Compound; Space group; Case; measured; Method; Result
AlFe4Hf5; #123; -; -; DFT-LDA; "density of states within about 0.2 eV of the Fermi level 0.618 states/eV per atom; shear modulus (Hill average) 60.26 GPa; Young's modulus (Hill average) 162.1 GPa; elastic constant C11 291.2 GPa; elastic constant C12 91.58 GPa; elastic constant C13 151.8 GPa"
AlIrCaO6; #163; -; -; DFT (PBEsol); volume 12.1 Å³/atom
Ga2ZnCuRh4; #123; -; -; DFT (PBEsol); density of states within about 0.2 eV of the Fermi level 0.637 states/eV per atom
NbAlCa2O6; #225; -; -; vdW-DF2; mean electron effective mass 0.97 m_e
Zr2HfS3Se3; #8; -; -; rev-vdW-DF2; formation energy -1.54 eV/atom
PtMn5; #65; applied [001]–[100] shear of +2.25%; -; HSE06 hybrid DFT; net magnetic moment 0.00 μB/atom
Zr6InBi; Pm-3; -; -; AM05; density of states within about 0.2 eV of the Fermi level 1.375 states/eV per atom
Pt6Ta7; #166; -; -; EAM (force field); lowest optical phonon at the zone centre (negative if imaginary) 33.11 cm⁻¹
CuPS3; #136; -; band gap 2.2 eV (298 K, UV-vis diffuse reflectance); SCAN0; calculated smallest direct gap 3.107 eV
Hg5PbSe6; #12; -; -; DFT (PBEsol); volume 23.7 Å³/atom
Cu2SiSe2S; #36; -; -; r2SCAN+rVV10; hole mass (harmonic mean over directions) 0.670 m_e
FeRuO3; #161; -; -; r2SCAN meta-GGA; net magnetic moment 0.80 μB/atom
SiGe; #187; -; -; HSE06 hybrid DFT; calculated smallest direct gap 1.178 eV
NiPd3Fe2; #12; -; -; MACE-MPA-0 (machine-learned potential); volume 13.9 Å³/atom
β-Al2TiO5; Cmcm; +2% uniaxial strain along [001], other dimensions held; -; TASK; mean electron effective mass 2.48 m_e
Ga7N3As3Sb; #44; -1% [100] uniaxial strain; -; r2SCAN meta-GGA; "lattice constant a 3.630 Å; lattice constant b 3.733 Å; lattice constant c 36.94 Å; density 5.815 g/cm³; mean distance to the nearest neighbour 2.212 Å; shortest distance from As to its first shell of neighbours 2.372 Å"